- InCrF4 (indium chromium fluoride) (space group #215): CHGNet 0.3.0 (machine-learned potential) mean atomic volume 19.0 A^3/atom
- Sn2Cu (space group Fm-3m): GGA-PBEsol mean atomic volume 21.8 A^3/atom
- Ba3Al2HfO8 (barium aluminum hafnium oxide) (space group #8): SevenNet-0 (machine-learned potential) mean atomic volume 13.8 A^3/atom
- VAlO3 (vanadium aluminum oxide) (space group #148): GGA-PBEsol mean atomic volume 9.2 A^3/atom
- Fe-Pt-Ni compound Fe5Pt3Ni4 (space group #6), (001) plane strained biaxially by -1.2%: GGA-PBEsol mean atomic volume 11.9 A^3/atom
- InAl3O6 (space group R-3): r²SCAN mean atomic volume 10.0 A^3/atom
- orthorhombic tridymite (silica) (space group #20): GGA-PBE mean atomic volume 15.7 A^3/atom [experiment: volume 15.08 Å³/atom (diffraction)]
- beta-manganese pyrovanadate: vdW-DF mean atomic volume 13.2 A^3/atom [experiment: volume 12.85 Å³/atom (diffraction)]
- cesium bromide (space group #194): GGA-PBE mean atomic volume 61.9 A^3/atom
- marcasite-type iron diselenide: PET-OMat-S+D3(BJ) (machine-learned potential) mean atomic volume 16.0 A^3/atom [experiment: volume 16.61 Å³/atom (diffraction)]
- ordered Cs0.5Rb0.5Br (space group #123): AM05 mean atomic volume 38.6 A^3/atom
- HfZr2O6 (space group Immm): SevenNet-l3i5 (machine-learned potential) mean atomic volume 11.2 A^3/atom